DFT results

At the HSEsol level, orthorhombic Pt$_{3}$Ti (Pmmn) shows a density of electronic states g(E) within roughly 0.2 eV on either side of the Fermi level of 0.246 states/eV per atom.
At the vdW-DF-C09 level, tetragonal ordered Mg$_{0.4}$Hg$_{0.4}$Zn$_{0.2}$Te (I$\bar{4}$m2) (biaxially strained by +1% in the (001) plane) shows an effective mass of electrons of 0.07 m_e.
At the GFN1-xTB (tight binding) level, TiVN2 (R-3m) (+2.4% uniaxial strain along [11-20]) shows a mean atomic volume of 8.4 Å³ per atom.
According to optB88-vdW, cubic Mg$_{6}$O$_{8}$Sn (Fm$\bar{3}$m) (remark: doubtful: it includes the strain energy of another functional's geometry) has an E$_{form}$ of -2.84 eV per atom.
According to MACE-MPA-0 (machine-learned potential), tetragonal Ni$_{4}$Ta$_{3}$ (I4/mmm) has a softest optical mode frequency at q = 0 (negative if unstable) of 71.70 cm⁻¹.
At the SevenNet-0 (machine-learned potential) level, tetragonal BaGa$_{6}$Ir (P4/mmm) shows a VRH shear modulus G of 16.60 GPa, an aggregate Young's modulus Y (VRH) of 45.94 GPa, an elastic stiffness c11 of 93.10 GPa, an elastic stiffness c12 of 47.29 GPa, an elastic stiffness c13 of 54.77 GPa and an elastic stiffness c33 of 94.94 GPa.
According to r²SCAN+rVV10, ordered WVS₀.₅Te₃.₅ (P3m1) ((0001) biaxial strain, ε_∥ = +2%, ε_⊥ = 0) has a mean nearest-neighbour distance of 2.682 Å, a smallest first-neighbour distance of tellurium of 2.705 Å and a longest Te–neighbour distance in the first coordination sphere of 2.755 Å.
At the r2SCAN level, tetragonal As$_{2}$BaGe$_{2}$ (P4$_{2}$mc) (under +4.5% shear between [001] and [100]) shows an energy relative to the unstrained structure of 5.363 meV per atom and a tangential stress of 1.411 GPa.
According to optPBE-vdW, orthorhombic As$_{2}$IrMnSr (F222) (+0.8% axial strain in the [001] direction) has a mean atomic volume of 20.4 Å³ per atom.
According to PBEsol, AlRhH6 (R-3m) has a softest optical mode frequency at q = 0 (negative if unstable) of -1044 cm⁻¹.
According to HLE17, tetragonal Cr$_{2}$Nb$_{3}$ (I4/mmm) has a density of electronic states g(E) within roughly 0.2 eV on either side of the Fermi level of 0.931 states/eV per atom.
According to MN15, baddeleyite (O$_{2}$Zr) (under +2.25% shear between [100] and [010]) has a calculated band-gap energy of 7.02 eV. As measured, unstrained O2Zr (monoclinic, P21/c) has a band gap of 5.83 eV (direct).
At the PBEsol level, Sc3Ni2Hg (P4/mmm) (remark: without LO-TO splitting) shows a highest phonon wavenumber at q = 0 (without LO–TO splitting) of 255 cm⁻¹.
At the HSE06 level, rhombohedral BaBi$_{2}$O$_{7}$Sc$_{2}$ (R32) shows a calculated density of 5.105 g/cm^3, a mean nearest-neighbour distance of 2.053 Å, an a of 5.851 Å, a c lattice constant of 24.92 Å and a mean distance d$_{avg}$ of the 4 nearest atoms from the Sc site of 1.977 Å.
According to HSE06, tetragonal GeMg$_{2}$Rh$_{4}$Zr (P4/mmm) has a softest optical mode frequency at q = 0 (negative if unstable) of 113.1 cm⁻¹.
According to HSE06, monoclinic As$_{2}$CaLi$_{4}$ (C2/m) (keeping the CaLi$_{4}$P$_{2}$ lattice) has a calculated smallest valence-to-conduction band gap at the same k-point of 2.559 eV and a hole effective mass (harmonic mean over directions) of 0.343 m_e.
According to r2SCAN, rhombohedral MoRe$_{3}$S$_{4}$Te$_{4}$ (R3m) has a mean atomic volume of 21.9 Å³ per atom.
According to HSE06, orthorhombic Ca$_{2}$CuLaSe$_{4}$ (Cmmm) (remark: doubtful) has an effective mass of electrons of 0.49 m_e.
At the r²SCAN+D3(BJ)-ATM level, C16H8Br8GaS4Se8 (C2/c) (+1% uniaxial strain along [001], other dimensions held) shows a density of electronic states g(E) within roughly 0.4 eV on either side of the Fermi level of 0.069 states/eV per atom.
According to r²SCAN+rVV10, rhombohedral CoMgNi$_{3}$O$_{8}$ (R$\bar{3}$m) (biaxially strained by +1.5% in the (11$\bar{2}$0) plane) has a mean atomic volume of 10.1 Å³ per atom.
According to rSCAN, tetragonal FeGa$_{2}$Hf$_{2}$ (P4/mbm) (remark: doubtful: it includes the strain energy of another functional's geometry) has an E$_{form}$ of -0.41 eV per atom.
At the PBEsol level, AlB2-type B$_{2}$Cr (P6/mmm) (-0.5% axial strain in the [0001] direction) shows a density of electronic states g(E) within roughly 0.4 eV on either side of the Fermi level of 0.674 states/eV per atom, a max. atomic spin moment m$_{s}$ of 1.112 μ_B, an energy relative to the unstrained structure of 0.239 meV per atom and a stress along the uniaxial loading direction (positive for tension) of -1.745 GPa. As measured, unstrained B2Cr (hexagonal C32 (AlB2-type), P6/mmm) has an ordered moment of 0.5 μB (single crystal, for Cr, neutron scattering).
At the HSE06 level, triclinic SeTeZr (P1) (P1-type order, 58% pairs of dissimilar atoms) (remark: doubtful: it includes the strain energy of another functional's geometry) shows a total-energy difference E − E(ordered Cm) of -33.57 meV per atom.
According to PBEsol, tetragonal Fe$_{2}$Ni$_{9}$Pb (P4/mmm) has a softest optical mode frequency at q = 0 (negative if unstable) of 79.75 cm⁻¹.